Q: What does rVV10 give for hexagonal ScOs2 [#194]?
A: The lattice parameter a is 5.261 Å and the cell length c is 8.594 Å.
In the lab, it shows a = 5.188, c = 8.505 Å (MgZn2 type (C14)).

Task: estimate the AM05 result for Mo3Sb7 [Im-3m].
Answer: net spin moment 0.00 μB per atom

Q: What does vdW-DF3-opt2 give for B20 CoSi [P213]?
A: The orientation-averaged shear modulus G is 118 GPa, the effective isotropic Young modulus Y is 300 GPa, the Poisson's ratio (polycrystalline average) is 0.277, the elastic modulus C11 is 374 GPa, the elastic modulus C12 is 150 GPa and the elastic modulus C13 is 150 GPa.
As measured, it has a C11 of 354.3 GPa (single crystal, 6.5 K, sound velocities) and a C12 of 131.3 GPa (single crystal, 300 K).

Task: estimate the B3LYP result for body-centered cubic Na.
Answer: average volume per atom 37.0 Å^3/atom
Experiment gives it a volume of 37.98 Å³/atom (78 K, diffraction).

Task: estimate the r2SCAN+D3 result for dolomite CaMg(CO3)2 [#148].
Answer: static dielectric constant ε0 7.4
In the lab, CaMg(CO3)2 (R-3) shows a static permittivity of 6.8 (dolomite).

Q: What does r2SCANh give for tetragonal Na5Al3F14 [#128]?
A: The lattice parameter a is 6.938 Å and the cell length c is 10.351 Å.
In experiments on it, a = 7, c = 10.39 Å (chiolite, powder, 298 K, X-ray diffraction).

Task: estimate the BLYP result for ε-FeSi [#198].
Answer: speed of sound for longitudinal waves 7.30 km s⁻¹, transverse speed of sound 4.30 km s⁻¹ and TD 626 K
In experiments on it, the Debye temperature is 680 K (B20, from elastic constants).

Q: What does r2SCAN with independent particles and HSE06's gap, where absorption reaches 1 per μm give for orthorhombic Ba3Er2P4S16 [#60] (on the r2SCAN structure) (remark: 4f levels left out)?
A: The theoretical optical gap is 3.59 eV.

Q: What does r2SCAN+rVV10 with independent particles and HSE06's gap, at long wavelengths give for BiCu3O2(SeO3)2Cl francisite (on the r2SCAN+rVV10 structure)?
A: The RI is 2.00 and the birefringence is 0.0635.

Task: estimate the r2SCANh result for monoclinic InSb2Se4Br [#12] (on the r2SCAN+rVV10 structure).
Answer: theoretical direct gap Eg^dir 1.78 eV
In the lab, it shows a band gap of 1.35 eV (UV-vis diffuse reflectance).

Task: estimate the BEEF-vdW result for rock-salt BaO [Fm-3m].
Answer: average volume per atom 22.0 Å^3/atom

Task: estimate the r2SCAN0 result for C15 YbAl2.
Answer: lattice parameter a 7.935 Å
When YbAl2 (Fd-3m) is measured, a = 7.877 Å (Cu2Mg type).